Task: estimate the HSE06 result for monoclinic CuGaTeS (Cc) ((001) biaxial strain, ε = -1%).
Answer: unit-cell parameter a 7.994 angstrom, cell parameter along the b axis 7.997 angstrom, lattice constant c 6.874 angstrom, density 5.359 g cm⁻³, average nearest-neighbor distance ⟨dNN⟩ 2.384 angstrom and shortest center-to-vertex distance in the Cu coordination polyhedron 2.315 angstrom

Q: What does r2SCAN give for cubic Lu3InC (Pm-3m)?
A: The unit-cell parameter a is 4.766 angstrom, the density is 9.995 g cm⁻³, the average nearest-neighbor distance ⟨dNN⟩ is 2.581 angstrom, the shortest center-to-vertex distance in the Lu coordination polyhedron is 2.383 angstrom and the largest Lu–ligand distance in the first coordination shell is 2.383 angstrom.

Q: What does r2SCAN give for hexagonal YNi2In (P63/mmc)?
A: The unit-cell parameter a is 4.370 angstrom, the lattice constant c is 8.532 angstrom, the density is 7.556 g cm⁻³ and the average nearest-neighbor distance ⟨dNN⟩ is 2.660 angstrom.

Q: What does r2SCAN give for Sr2SnF8 (C2/m)?
A: The unit-cell parameter a is 10.17 angstrom, the cell parameter along the b axis is 7.662 angstrom, the lattice constant c is 4.726 angstrom, the density is 4.261 g cm⁻³, the average nearest-neighbor distance ⟨dNN⟩ is 2.134 angstrom and the conventional unit-cell parameter β is 109.2 degrees.

Task: estimate the r2SCAN result for Sr3MgFe2O9 (P-3m1) (-4.5% biaxial strain in the (0001) plane).
Answer: unit-cell parameter a 5.173 angstrom, lattice constant c 6.863 angstrom, density 5.667 g cm⁻³, average nearest-neighbor distance ⟨dNN⟩ 1.973 angstrom, shortest center-to-vertex distance in the Fe coordination polyhedron 1.771 angstrom and largest Fe–ligand distance in the first coordination shell 1.897 angstrom

Q: What does r2SCAN+rVV10 give for trigonal Hf4TiSe8Te2 (P3m1)?
A: The unit-cell parameter a is 3.755 angstrom, the lattice constant c is 31.52 angstrom, the density is 7.114 g cm⁻³ and the average nearest-neighbor distance ⟨dNN⟩ is 2.674 angstrom.

Task: estimate the r2SCAN result for orthorhombic Re5Fe (Cmmm) (remark: doubtful: two programs disagree under PBEsol).
Answer: unit-cell parameter a 3.862 angstrom and cell parameter along the b axis 11.43 angstrom

Q: What does r2SCAN give for Ti2Pd2SiGe (P21/m) (at 8 GPa)?
A: The unit-cell parameter a is 6.265 angstrom, the cell parameter along the b axis is 3.746 angstrom, the lattice constant c is 7.390 angstrom, the density is 7.837 g cm⁻³, the average nearest-neighbor distance ⟨dNN⟩ is 2.457 angstrom and the Pd-site bond length averaged over the 12 nearest neighbours is 2.734 angstrom.

Q: What does HSE06 give for α-cristobalite SiO2 (P41212)?
A: The unit-cell parameter a is 5.069 angstrom, the lattice constant c is 7.086 angstrom, the density is 2.192 g cm⁻³, the average nearest-neighbor distance ⟨dNN⟩ is 1.609 angstrom, the shortest center-to-vertex distance in the Si coordination polyhedron is 1.609 angstrom and the largest Si–ligand distance in the first coordination shell is 1.609 angstrom.
Measurements on it find a = 4.97, c = 6.93 Å (low cristobalite) and a density of 2.26 g/cm³ (cristobalite, X-ray density, phase in fly ash sintered at 1200 C, X-ray diffraction).

Task: estimate the PBEsol result for TiPSe (Immm).
Answer: unit-cell parameter a 3.342 angstrom, cell parameter along the b axis 4.821 angstrom, lattice constant c 11.97 angstrom, density 5.435 g cm⁻³ and average nearest-neighbor distance ⟨dNN⟩ 2.484 angstrom

Task: estimate the r2SCAN result for rhombohedral Mg2Zn2S3Se (R3m).
Answer: unit-cell parameter a 3.941 angstrom, lattice constant c 38.93 angstrom, density 3.373 g cm⁻³ and average nearest-neighbor distance ⟨dNN⟩ 2.399 angstrom

Task: estimate the PBEsol result for BaLaFe2O5 (P4/mmm) (no spin).
Answer: unit-cell parameter a 3.831 angstrom, lattice constant c 7.488 angstrom, density 7.072 g cm⁻³ and average nearest-neighbor distance ⟨dNN⟩ 2.060 angstrom

Q: What does HSE06+D3 give for C2H7N3O2 (P-1)?
A: The unit-cell parameter a is 4.266 angstrom, the cell parameter along the b axis is 6.252 angstrom, the lattice constant c is 8.490 angstrom, the density is 1.607 g cm⁻³, the average nearest-neighbor distance ⟨dNN⟩ is 1.125 angstrom and the shortest center-to-vertex distance in the C coordination polyhedron is 1.088 angstrom.
In experiments on it, a = 4.345, b = 6.295, c = 8.543 Å (single crystal, 293 K, single-crystal X-ray diffraction, on the paper's own axes).

Task: estimate the r2SCAN result for tetragonal Hf2RhAu3 (P4mm).
Answer: unit-cell parameter a 3.497 angstrom, lattice constant c 8.682 angstrom, density 16.44 g cm⁻³ and average nearest-neighbor distance ⟨dNN⟩ 2.816 angstrom

Task: estimate the r2SCAN result for monoclinic Ti4CoAl3 (Cm) ((001) biaxial strain, ε = -0.5%).
Answer: unit-cell parameter a 10.48 angstrom, cell parameter along the b axis 3.008 angstrom, lattice constant c 9.082 angstrom, density 4.502 g cm⁻³, average nearest-neighbor distance ⟨dNN⟩ 2.606 angstrom and shortest center-to-vertex distance in the Al coordination polyhedron 2.531 angstrom

Task: estimate the HSE06+D3 result for trigonal S (P3221) (+1% strain applied along the [0001] axis).
Answer: unit-cell parameter a 8.012 angstrom, lattice constant c 4.370 angstrom, density 1.972 g cm⁻³, average nearest-neighbor distance ⟨dNN⟩ 2.045 angstrom, shortest center-to-vertex distance in the S coordination polyhedron 2.044 angstrom and largest S–ligand distance in the first coordination shell 2.049 angstrom
In experiments on unstrained S (rhombic α, Fddd), the density is 2.07 g/cm³ (293 K).

Task: estimate the PBEsol result for hexagonal LaNiSb (P63/mmc).
Answer: unit-cell parameter a 4.368 angstrom, lattice constant c 8.332 angstrom, density 7.705 g cm⁻³ and average nearest-neighbor distance ⟨dNN⟩ 2.771 angstrom
Experimentally, it has a = 4.406, c = 8.396 Å (X-ray powder diffraction).

Task: estimate the HSE06 result for cubic Cs2InBiI6 (Fm-3m) ((111) biaxial strain, ε = +3%).
Answer: unit-cell parameter a 12.77 angstrom, density 4.322 g cm⁻³, average nearest-neighbor distance ⟨dNN⟩ 3.336 angstrom, shortest center-to-vertex distance in the Bi coordination polyhedron 3.082 angstrom, largest Bi–ligand distance in the first coordination shell 3.082 angstrom and (111) out-of-plane strain -3.221 %

Task: estimate the r2SCAN result for beta-MoB (Cmcm) (+1% biaxial strain in the (100) plane).
Answer: unit-cell parameter a 3.124 angstrom, cell parameter along the b axis 8.580 angstrom, lattice constant c 3.114 angstrom, density 8.495 g cm⁻³, average nearest-neighbor distance ⟨dNN⟩ 2.092 angstrom and shortest center-to-vertex distance in the B coordination polyhedron 1.862 angstrom
Measurements on MoB (Cmcm) find a = 3.142, b = 8.496, c = 3.072 Å (on the paper's own axes). Measurements on unstrained MoB (β, Cmcm) find a density of 8.4 g/cm³.

Q: What does r2SCAN give for cubic antiperovskite Ba3SnO?
A: The unit-cell parameter a is 5.467 angstrom, the density is 5.557 g cm⁻³, the average nearest-neighbor distance ⟨dNN⟩ is 2.960 angstrom, the shortest center-to-vertex distance in the Sn coordination polyhedron is 3.865 angstrom and the largest Sn–ligand distance in the first coordination shell is 3.865 angstrom.
Experimentally, it has a = 5.444 Å (single crystal, 295 K, single-crystal XRD).

Q: What does r2SCAN+rVV10 give for trigonal NbMo3SSe7 (P3m1) ((0001) biaxial strain, ε = -0.8%)?
A: The unit-cell parameter a is 3.301 angstrom, the lattice constant c is 25.96 angstrom, the density is 6.544 g cm⁻³, the average nearest-neighbor distance ⟨dNN⟩ is 2.520 angstrom, the shortest center-to-vertex distance in the Nb coordination polyhedron is 2.567 angstrom and the largest Nb–ligand distance in the first coordination shell is 2.568 angstrom.

Task: estimate the r2SCAN result for MgZrTe2 (P63/mmc).
Answer: unit-cell parameter a 4.065 angstrom, lattice constant c 14.16 angstrom, density 6.077 g cm⁻³ and average nearest-neighbor distance ⟨dNN⟩ 2.928 angstrom

Task: estimate the r2SCAN result for tetragonal SrRuO3 (I4/mcm).
Answer: unit-cell parameter a 5.523 angstrom, lattice constant c 7.992 angstrom, density 6.449 g cm⁻³, average nearest-neighbor distance ⟨dNN⟩ 2.102 angstrom, shortest center-to-vertex distance in the Sr coordination polyhedron 2.564 angstrom and largest Sr–ligand distance in the first coordination shell 3.045 angstrom
Experimentally, SrRuO3 (orthorhombic, Pnma) has a density of 6.484 g/cm³.

Q: What does r2SCAN give for hexagonal VSn2 (P6422)?
A: The unit-cell parameter a is 5.262 angstrom, the lattice constant c is 7.402 angstrom, the density is 8.092 g cm⁻³, the average nearest-neighbor distance ⟨dNN⟩ is 2.891 angstrom and the closest interatomic contact involving tin is 2.891 angstrom.